DFT results

compound & space group & system & method & net magnetic moment [μB/atom] & experiment \\
\hline
FeB & Pnma & - & r²SCAN & 0.89 & saturation moment per atom = 0.56 μB (FeB type, bulk magnetic measurements) \\
Ni & - & thin film exposing the (0001) face, about 10 Å thick, with Au for the outermost Ni & vdW-DF2 & 0.34 & - \\
Co & Fm-3m & (111) surface, 10.2 Å film & optB88-vdW & 1.65 & - \\
Fe3Si & Fm-3m & - & GGA-PBE & 1.20 & saturation moment per atom = 1.15 μB (D0_3, polycrystal, 300 K, MPMS magnetometry) \\
(100) LiFeAs surface & P4/nmm, tetragonal & 5.7 Å film & revPBE & 0.63 & - \\
ordered Hf0.25Ti0.75 & - & thin film exposing the (0001) face, about 9 Å thick, with In for the outermost Hf & r²SCAN & 0.37 & - \\
Gd4O4SeS & P2/m & - & GGA-PBE & 2.80 & - \\
Heusler MnRh2Ge & Fm-3m & - & GGA-PBE & 1.16 & saturation moment per atom = 1.155 μB (saturation magnetisation) \\
CuCrSe2 & R3m & (11-20) surface, 3.6 Å film & GGA-PBE & 0.75 & - \\
(001) Cr2VTe4 surface & C2/m, monoclinic & 6.1 Å film & GGA-PBE & 0.75 & - \\
rocksalt HoN & - & - & GGA-PBE & 2.02 & saturation moment per atom = 4.6 μB (0 K) \\
FePt2Ni & Pmmm, orthorhombic & - & GGA-PBE & 1.02 & - \\
(11-20) L11 PtCo surface & R-3m, rhombohedral & 8.1 Å film & GGA-PBE & 1.16 & - \\
InCr3O4Cl4 & Fmm2, orthorhombic & two-dimensional (2D) nanosheet, 1 layer & rev-vdW-DF2 & 0.75 & - \\
CoCuAl & - & thin film exposing the (100) face, about 7 Å thick, with In for the outermost Al & GGA-PBE & 0.17 & - \\
Fe2As & P4/nmm, tetragonal & - & revPBE & 1.07 & - \\